{"formula": "monoclinic copper niobium oxide (CuNb3O8)", "sg": "P2_1/c, #14", "measured": "smallest direct gap 1.45 eV (powder, optical absorption edge)", "xc": "BEEF-vdW", "calculated direct gap Eg^dir [eV]": 0.93}
{"formula": "Heusler Co2FeGe", "sg": "Fm-3m, #225", "xc": "DFT (PBE)", "volume per atom [Å³ per atom]": 11.8}
{"formula": "tetragonal Na3PS4", "measured": "volume 21.44 Å³/atom (300 K, diffraction)", "xc": "rVV10", "volume per atom [Å³ per atom]": 21.3}
{"formula": "CsCl-type CsI", "sg": "Pm-3m, #221", "measured": "longitudinal speed of sound 2.212 km/s (CsCl structure, polycrystal, derived from elastic constants and density, VRH average), transverse speed of sound 1.276 km/s (CsCl type, 286 K, Hill average from single-crystal constants, ultrasonic pulse), Debye temperature 116.4 K (CsCl type, 286 K, from elastic constants, Hill average from single-crystal constants, ultrasonic pulse)", "xc": "revPBE+D3", "longitudinal velocity of sound [km/s]": 2.09, "S-wave velocity VS [km/s]": 1.24, "θ_Debye [K]": 111}
{"formula": "rock-salt BrRb", "measured": "electronic permittivity 2.33 (rock-salt, square of optical refractive index)", "xc": "r2SCANh", "high-frequency dielectric constant ε∞": 2.38}
{"formula": "tetragonal intermetallic RhSn2", "sg": "I4/mcm, #140", "xc": "vdW-DF3-opt2", "E_form [eV atom⁻¹]": -0.39}
{"formula": "MgFe2O4", "sg": "Imma", "xc": "HSE06+D3", "remark": "D3 may have made this false", "calculated band gap Eg [eV]": 2.68}
{"formula": "cubic thallium chloride (TlCl)", "sg": "Pm-3m, #221", "measured": "static permittivity 31.9 (CsCl type, infrared reflectivity oscillator fit)", "xc": "r2SCAN+D4", "static dielectric constant ε0": 54.3}
{"formula": "pyrite FeS2", "sg": "Pa-3, #205", "case": "r2SCAN-optimized structure", "xc": "DD-r2SCANH", "calculated direct gap Eg^dir [eV]": 1.57}
{"formula": "cubic barium boride (BaB6)", "sg": "Pm-3m, #221", "xc": "LAK", "incompressibility [GPa]": 148}
{"formula": "orthorhombic iridium sulfide (Ir2S3)", "sg": "Pbcn, #60", "xc": "r2SCAN+D4", "volume per atom [Å³ per atom]": 15.7}
{"formula": "alpha-ClCs", "sg": "Pm-3m, #221", "measured": "longitudinal speed of sound 2.82 km/s (ClCs type, 286 K, Hill average from single-crystal constants, ultrasonic pulse), transverse speed of sound 1.576 km/s (ClCs type, 293 K, Hill average from single-crystal constants, ultrasonic pulse), Debye temperature 176 K (ClCs type, 298 K)", "xc": "rev-vdW-DF2", "longitudinal velocity of sound [km/s]": 2.92, "S-wave velocity VS [km/s]": 1.70, "θ_Debye [K]": 172}